Computed values

* SnGe2SiO8 (P2/m), -0.5% biaxial strain in the (001) plane: PBEsol static dielectric constant 13.1
* Al5 B2 N7 (R3m): PET-OMAD-S (machine-learned potential) enthalpy of formation -1.19 eV per atom
* CdCl2 (cadmium dichloride) (R-3m): r2SCAN+rVV10 maximum phonon frequency at Γ (simulation cell) 239.7 1/cm
* Fe1 Te2 Zr6 (P-62m): LAK DOS within ~0.2 eV of EF 0.743 states/eV per atom
* SiC (carborundum) (Pmma), at 2 GPa: GFN1-xTB (tight binding) (remark: doubtful: it relaxed to a cell whose proportions differ from the given one's by over 8%) DOS within ~0.2 eV of EF 0.167 states/eV per atom, mean Fermi speed 7.202 10⁵ m/s
* MnNiP (P-62m), -3.6% biaxial strain in the (0001) plane: LDA lattice strain perpendicular to the (0001) planes 3.102 %
* Si4 Ta1 Ti2 Zr1 (Pmm2): LDA theoretical bandgap energy 0.00 eV
* O8 Si2 Sn1 Ti1 (Immm): HSEsol theoretical bandgap energy 3.45 eV
* β-lithium metagallate: SevenNet-0+D3(BJ) (machine-learned potential) mean atomic volume 10.9 Å3/atom [measured: volume = 10.75 Å³/atom (diffraction)]
* PbSn3Ge4 (Amm2): GFN1-xTB (tight binding) lowest q = 0 optical phonon frequency ν_opt (minus sign if imaginary) 22.95 1/cm
* Al1 As3 La2 (P-6m2): PET-MAD-S 1.6 (machine-learned potential) (remark: without LO-TO splitting) highest phonon wavenumber at q = 0 (without LO–TO splitting) 254 1/cm
* Ge4 Pb1 Sn1 (C2): SevenNet-l3i5 (machine-learned potential) enthalpy of formation 0.19 eV per atom